First-principles data

zincblende HgS by r2SCAN+rVV10 => volume 25.6 Å^3/atom; vs lab value: volume = 25.05 Å³/atom (diffraction)
Rb2GeS3 (space group C2/m) by r2SCAN+rVV10 => volume 30.0 Å^3/atom; vs lab value: volume = 30.40 Å³/atom (296 K, diffraction)
D023 Al3Hf by r2SCAN => volume 16.9 Å^3/atom
triclinic Mn3NiY4O12 (space group No. 2) by r2SCAN => volume 11.0 Å^3/atom
orthorhombic NbTi2B4 (space group No. 71) by r2SCAN => volume 9.9 Å^3/atom
orthorhombic TiZr2N (space group No. 71) by r2SCAN => volume 16.9 Å^3/atom
fluorite-type RaF2 by r2SCAN+rVV10 => volume 21.4 Å^3/atom; vs lab value: volume = 21.65 Å³/atom (diffraction)
cubic SnZnTi6 (space group No. 200) by r2SCAN => volume 17.1 Å^3/atom